First-principles data

Si2N2O (Cmc21) by DFT-LDA => a 8.887 Å, b-axis length 5.495 Å, length of lattice vector c 4.845 Å, ρ_calc 2.813 g/cc, mean nearest-neighbour distance 1.662 Å, separation of the closest pair of atoms 1.625 Å; vs expt.: a = 8.843, b = 5.473, c = 4.835 Å (diffraction, on the paper's own axes), density 2.84 g/cm³ (sinoite, calculated density)